DFT results

Task: estimate the rSCAN result for anatase-type ZrO2 (I41/amd).
Answer: calculated smallest direct gap 4.718 eV
Experiment gives ZrO2 (monoclinic, P21/c) a smallest direct gap of 5.3 eV (electron energy loss spectroscopy).

Task: estimate the EAM (force field) result for CoCuNi2 (P4mm).
Answer: softest optical mode frequency at q = 0 (negative if unstable) 144.7 1/cm

Task: estimate the r2SCAN result for BrClK2 (P4/mmm).
Answer: unit cell dimension a 5.482 Å and lattice constant c 3.883 Å

Task: estimate the PBE+D3(BJ) result for HfSe4Zr (C2/m).
Answer: unit cell dimension a 25.04 Å, cell length b 3.730 Å, lattice constant c 6.446 Å, density 6.685 g/cm³, average nearest-neighbor distance 2.671 Å and lattice parameter β (conventional cell) 104.9 degrees

Q: What does TPSS give for a W-on-Hf substitution (WHf) (site 1 of 2) in C5Hf4Zr (R-3m) (with 25% tungsten)?
A: The density of states within about 0.4 eV of the Fermi energy is 0.213 states/eV per atom.

Task: estimate the mBJ result for a neutral O monovacancy (VO) (next to 1 Cd and 3 Ga) in CdGa4O8Zn (F-43m) (28-atom host supercell).
Answer: calculated width of the largest electronic gap close to EF 2.252 eV and calculated gap between the highest occupied and lowest unoccupied levels 2.252 eV

Task: estimate the revPBE result for a (110)-oriented Ba2BiIn surface (Amm2) (d_slab = 7.2 Å).
Answer: calculated band gap 0.18 eV

Task: estimate the HSE06@PBE result for rock-salt CaO (Fm-3m).
Answer: calculated smallest direct gap 6.020 eV
Experimentally, it has a smallest direct gap of 6.88 eV (NaCl type, single crystal, 2 K, direct gap at X point).

Task: estimate the HSE06 result for a C-on-N substitution (CN) (next to 1 Al and 5 Ga) in AlGa3N4 (Cmmm) (with 25% carbon) (remark: doubtful).
Answer: total magnetization of the cell 0.021 μ_B and maximum local spin moment 0.007 μ_B

Q: What does PBEsol give for a (111)-oriented CaF2-type NiSi2 surface (d_slab = 6.2 Å)?
A: The WF is 4.55 eV.
As measured, NiSi2 (Fm-3m) has a work function of 5.03 eV.

Task: estimate the PBEsol result for SeSnTi (P3m1).
Answer: calculated band gap 0.00 eV

Q: What does PBE give for a Pt-on-Co substitution (PtCo) in CoFeLa2Si2 (P-4m2) (1 of 4 replaced) (remark: doubtful: the average over energy may be far from the value at the Fermi level itself, and can even change the other way)?
A: The density of states within about 0.4 eV of the Fermi energy is 0.634 states/eV per atom.

Task: estimate the PET-OMat-S (machine-learned potential) result for MgCd2ZnTe4 (I-4).
Answer: bulk elastic modulus 36 GPa

Task: estimate the HSE03 result for a neutral interstitial F atom (F_i) in rutile O2Sn (P42/mnm) (24-atom host supercell).
Answer: calculated width of the largest electronic gap close to EF 1.596 eV, calculated gap between the highest occupied and lowest unoccupied levels 1.596 eV, total magnetization of the cell 1 μ_B and maximum local spin moment 0.378 μ_B
As measured, undoped O2Sn (tetragonal, P42/mnm) has a band gap of 3.6 eV.

Task: estimate the PET-MAD-S 1.6 (machine-learned potential) result for Mg2Cd2Zn3HgTe8 (Cm).
Answer: formation energy from the elements -0.66 eV/atom

Q: What does PBEsol give for the (010) surface of Fe6Co5Ni (Cmmm) (5.9 Å film)?
A: The surface energy per unit area is 2.67 J/m2.

Q: What does PBE0@PBE give for a sheet of Al2SeTe?
A: The calculated width of the largest electronic gap close to EF is 2.936 eV and the calculated gap between the highest occupied and lowest unoccupied levels is 2.936 eV.

Task: estimate the PW91 result for a (111)-oriented Au3Cd surface (Pm-3m) (d_slab = 4.9 Å).
Answer: WF 4.71 eV

Q: What does rSCAN give for a (010)-oriented HfO4Ti surface (P21212) (d_slab = 5.1 Å)?
A: The E_vac − E_CBM is 3.78 eV.

Q: What does LDA give for O4TiZr (P2/c)?
A: The calculated band gap is 2.70 eV.
Experimentally, O4TiZr (alloy, Pbcn) has a band gap of 3.65 eV (diffuse reflectance at room temperature).

Q: What does PBE give for the (010) surface of BiSb (P21/m) (9.0 Å film)?
A: The surface energy per unit area is 0.30 J/m2.

Task: estimate the PBEsol result for Ag3Li3Sn2 (Pmmm).
Answer: density of states within about 0.4 eV of the Fermi energy 0.312 states/eV per atom

Task: estimate the PBE+D3(BJ) result for an As-on-S substitution (AsS) (site 3 of 4) in BrI3S4Sb4 (Pm) (1 of 8 replaced).
Answer: maximum local spin moment 0.157 μ_B

Q: What does PBEsol give for a (010)-oriented Al3AsBi3In surface (Cm) (d_slab = 11.1 Å)?
A: The average nearest-neighbor distance is 2.625 Å, the separation of the film's two opposite outermost atomic planes is 9.926 Å and the shortest interatomic distance d_min is 2.439 Å.

Task: estimate the r2SCAN result for a (010)-oriented MgO3Zn2 surface (Imm2) (d_slab = 9.7 Å).
Answer: average nearest-neighbor distance 1.922 Å, separation of the film's two opposite outermost atomic planes 7.971 Å and shortest interatomic distance d_min 1.855 Å

Q: What does PW91 give for a sheet of HfSSe (Cm) (layer number N = 1)?
A: The calculated smallest direct gap is 1.678 eV.

Task: estimate the PBEsol result for AgCu2Ni (I-4m2).
Answer: formation energy from the elements 0.14 eV/atom

Q: What does PBEsol give for a (11-20)-oriented NV surface (P63mc) (d_slab = 7.4 Å)?
A: The surface energy per unit area is 1.73 J/m2.

Task: estimate the LDA result for Y2Sc3N5 (Immm).
Answer: bulk elastic modulus 202 GPa

Task: estimate the PBEsol result for fergusonite NbO4Y (C2/c).
Answer: shortest interatomic distance d_min 1.854 Å

Q: What does r2SCAN+D4 give for a sheet of As (Cmce) (1 layer)?
A: The E_vac − E_CBM is 3.85 eV.

Task: estimate the LDA result for a neutral F vacancy in fluorite SrF2 (Fm-3m) (24-atom cell).
Answer: total magnetization of the cell 1 μ_B and maximum local spin moment 0.041 μ_B